DFT results

monoclinic Sc$_{3}$Au$_{2}$Zn$_{4}$ (C2/m); r2SCAN meta-GGA; states at Fermi level with spin-orbit coupling: 0.48 per eV per atom
tetragonal HfNbSn (I4/mmm); r2SCAN meta-GGA; permittivity at 633 nm (ε1): 2.5; permittivity at 633 nm (ε2): 24
LiSrIrF6 (P312); r2SCAN meta-GGA; energy above hull: 41 meV/atom; cohesive energy: 4.57 eV/atom; density: 5.26 g/cm³; formation energy with spin-orbit coupling: -2.827 eV/atom
trigonal BaSrAl$_{2}$Si$_{2}$ (P-3m1); r2SCAN meta-GGA; states at the Fermi level per eV per atom of its element (Ba 5d): 0.77; states at the Fermi level per eV per atom of its element (Sr 4d): 0.59; states at the Fermi level per eV per atom of its element (Al 3p): 0.31; states at the Fermi level per eV per atom of its element (Si 3p): 0.15
triclinic V$_{4}$O$_{7}$F$_{5}$ (P1); r2SCAN+U; electron density of states mass: 5.0 m_e; effective density of conduction states at 300 K: 2.8e+20 per cm³; distance to the next conduction band of its spin: 0.00 eV; hole mass: 7.1 m_e; hole density of states mass: 12 m_e; effective density of valence states at 300 K: 1.1e+21 per cm³
rhombohedral AgIn$_{2}$Al (R3m); r2SCAN meta-GGA; field gradient Vzz (Ag): -5.46 ×10²¹ V/m²; field gradient's asymmetry (Ag): 0.00; field gradient Vzz (Al): -1.63 ×10²¹ V/m²; field gradient's asymmetry (Al): 0.00; quadrupole coupling size (Al): 5.78 MHz; highest NQR line (Al): 1.73 MHz
Y3Mg4 (P63/m); r2SCAN meta-GGA; mean Bader charge (Mg): -0.36 e
trigonal Ni$_{2}$SbTe (P-3m1); r2SCAN+rVV10; mean Bader basin volume (Ni): 12.6 Å³; mean Bader basin volume (Sb): 19.9 Å³; mean Bader basin volume (Te): 30.7 Å³
monoclinic Mg(ClO$_{3}$)$_{2}$·2H$_{2}$O (P2$_{1}$/c); r2SCAN + SOC; valence spin splitting: 0.00 meV; valence spin splitting coefficient α: 0.00 eV Å; conduction spin splitting: 0.00 meV; conduction spin splitting coefficient α: 0.00 eV Å
monoclinic Sr$_{2}$O(SO$_{4}$) (C2/m); r2SCAN meta-GGA; gap slope with pressure: 13.6 meV/GPa; calculated gap slope with log volume: -0.56 eV; calculated least direct gap slope with log volume: -0.69 eV; hydrostatic bulk modulus: 41.1 GPa
sulphohalite (Na$_{6}$(SO$_{4}$)$_{2}$ClF); r2SCAN meta-GGA; shear modulus: 29.9 GPa; Young's modulus: 73.9 GPa; Poisson ratio: 0.24; density: 2.53 g/cm³; hydrostatic bulk modulus: 46.8 GPa; universal anisotropy index: 0.01; vs lab value: density 2.5 g/cm³ (sulphohalite)
tetragonal TiZn$_{12}$ (I4/mmm); r2SCAN meta-GGA; mean Bader charge (Ti): 1.25 e; mean Bader charge (Zn): -0.10 e
rhombohedral GeSb$_{2}$Te$_{4}$ (GST124) (R3m); r2SCAN+rVV10 shifted to the HSE06 gap; refractive index at long wavelengths: 6.74; electronic permittivity: 45.4; refractive index at 589 nm: 5.03; birefringence at long wavelengths: 0.874; birefringence at 589 nm: 1.891; onset of direct absorption at 1 per μm: 0.44 eV; vs lab value: GeSb2Te4 (rock salt, Fm-3m): refractive index 3.6 (film, at 650 nm)
rhombohedral CaMg$_{2}$Cu$_{9}$ (R-3m); r2SCAN meta-GGA; colour CIELAB (L*): 87; colour CIELAB (a*): 3; colour CIELAB (b*): 7; colour CIELAB (C*): 7
tetragonal ScZr$_{3}$In$_{4}$ (P4/mmm); r2SCAN meta-GGA; unscreened plasma energy of free electrons: 4.43 eV; least unscreened plasma energy over polarisations: 3.13 eV; lowest plasmon: 14.10 eV; sunlight absorbed by an opaque piece: 48 %; daylight through a 10 nm film: 28 %; width of hyperbolic range: 0.00 eV
tetragonal TiMnCu$_{4}$Ga$_{2}$ (P4/mmm); r2SCAN meta-GGA; log moment slope with log volume: 0.37; hydrostatic bulk modulus: 138 GPa
orthorhombic La$_{2}$CuInSe$_{5}$ (Cmc2$_{1}$); r2SCAN meta-GGA; bulk over shear modulus: 2.34; longitudinal sound speed: 4.15 km/s; transverse sound speed: 2.17 km/s; mean sound speed: 2.42 km/s; Debye temperature: 249 K; minimum lattice thermal conductivity: 0.56 W/(m K)
tetragonal Rb$_{4}$PaO$_{5}$ (I4); r2SCAN meta-GGA; sizes of spin moments (with spin-orbit coupling, O): 0.16 μB; net spin moment (with spin-orbit coupling): 1.00 μB per formula unit
rhombohedral Na$_{4}$Np$_{3}$TcN$_{8}$ (R-3m); r2SCAN meta-GGA; sizes of spin moments (with spin-orbit coupling, Np): 1.69 μB; sizes of spin moments (with spin-orbit coupling, Tc): 1.58 μB
monoclinic Bi$_{2}$MnBr$_{8}$ (C2/m); r2SCAN+U+rVV10; hole mass (along b): 0.74 m_e; hole mass (along c): 12 m_e
Sr2VN3 (C2/c); HSE06 hybrid DFT; calculated band gap: 2.55 eV
trigonal Mg$_{7}$PtGe$_{2}$ (P3m1); r2SCAN meta-GGA; elastic constant (C11): 114 GPa; elastic constant (C12): 48.2 GPa; elastic constant (C13): 26.9 GPa; elastic constant (C33): 118 GPa; elastic constant (C44): 35.5 GPa; elastic constant (C14): -10.0 GPa
monoclinic Sc(HPO$_{4}$)(H$_{2}$PO$_{4}$)·H$_{2}$O (P2$_{1}$/c); r2SCAN meta-GGA; volume: 10.4 Å³/atom; vs lab value: volume 10.12 Å³/atom (173 K, diffraction)
orthorhombic Y$_{3}$MgAg (Cmcm); r2SCAN meta-GGA; mean Bader charge (Y): 1.00 e; mean Bader charge (Mg): -0.61 e; mean Bader charge (Ag): -2.13 e
monoclinic MnAl$_{2}$Br$_{2}$Cl$_{6}$ (C2/m); r2SCAN+U+rVV10; mean Bader charge (Mn): 1.43 e; mean Bader charge (Al): 2.43 e; mean Bader charge (Br): -0.75 e; mean Bader charge (Cl): -0.80 e
tetragonal FePd$_{6}$Zn$_{2}$ (P4$_{2}$/mnm); r2SCAN + SOC; magnetic anisotropy constant: 0.21 MJ/m³; magnetic anisotropy energy: 0.17 meV per magnetic atom; magnetic anisotropy field: 1.4 T; magnetic hardness parameter: 1.37; bound on the energy product: 28 kJ/m³; spin magnetisation: 0.38 T
Li2CuCo2O6 (C2/m); HSE06 hybrid DFT; calculated band gap: 1.37 eV
triclinic NbP$_{4}$S$_{10}$Cl$_{5}$ (P-1); r2SCAN+rVV10; hole mass (at 24° from [11−1]): 2.4 m_e; hole mass (at 22° from [1−1−1]): 6.7 m_e; hole mass (at 23° from a): 13 m_e
triclinic C$_{15}$H$_{11}$FO (P-1); r2SCAN+rVV10; mean Bader charge (C): 0.07 e; mean Bader charge (H): 0.08 e; mean Bader charge (O): -1.19 e; mean Bader charge (F): -0.69 e
rhombohedral MgFe$_{2}$PaO$_{6}$ (R3); r2SCAN+U; electron density of states mass: 6.7 m_e; effective density of conduction states at 300 K: 4.3e+20 per cm³; distance to the next conduction band of its spin: 0.07 eV; distance to the conduction bottom of the other spin: 0.70 eV; hole mass: 11 m_e; hole density of states mass: 12 m_e
rhombohedral LaMgPtAu (R3m); r2SCAN meta-GGA; absorption of a small sphere in water (400 to 700 nm): 21 μm²/μm³; absorption of a small sphere in water (700 to 1350 nm): 6.3 μm²/μm³
monoclinic Cs$_{2}$Mg$_{3}$VF$_{12}$ (C2/m); r2SCAN+U; energy above hull: 35 meV/atom; density: 3.73 g/cm³